| Compound | Space group | Theory | Mean atomic volume [Å³/atom] | experimental value |
|---|---|---|---|---|
| osmium sesquisilicide (Os2Si3) | #60 | BLYP | 14.9 | volume 13.74 Å³/atom (diffraction) |
| Cd12Ge17B8O58 | #81 | revPBE | 11.8 | volume 11.02 Å³/atom (293 K, diffraction) |
| Ru2VGe | Fm-3m | r²SCAN0 | 13.1 | - |
| alpha-TeO2 | P41212 | AM05 | 15.0 | volume 14.70 Å³/atom (diffraction) |
| AgCd2GaS4 | #31 | optB86b-vdW | 23.4 | volume 23.30 Å³/atom (293 K, diffraction) |
| livingstonite HgSb4S8 | - | OFR2 | 23.9 | volume 24.06 Å³/atom (diffraction) |
| Zr5Ge3 | #193 | SCAN | 19.7 | - |
| CsCl-type CsBr | Pm-3m | DFT-r2SCAN | 40.6 | - |
| iron aluminate spinel | - | BLYP | 10.1 | volume 9.69 Å³/atom (diffraction) |
| CsGdZnTe3 | #63 | r²SCAN+rVV10 | 36.0 | volume 35.98 Å³/atom (153 K, diffraction) |
| orthorhombic lanthanum indate | - | r²SCAN+rVV10 | 13.9 | volume 13.97 Å³/atom (295 K, diffraction) |
| D03 Fe3Ga | #225 | HSEsol | 12.4 | Fe3Ga (Pm-3m): volume 12.45 Å³/atom (diffraction) |
| beta-iron monoboride | - | revTPSS | 7.7 | volume 8.23 Å³/atom (300 K, diffraction) |
| NaV2O4 | #15 | r²SCAN+D4 | 11.5 | volume 11.58 Å³/atom (293 K, diffraction) |
| cubic iron germanide | - | PBE0 | 13.9 | volume 12.89 Å³/atom (diffraction) |
| cattierite (cobalt disulfide) | - | r²SCAN+D4 | 13.9 | volume 14.16 Å³/atom (295 K, diffraction) |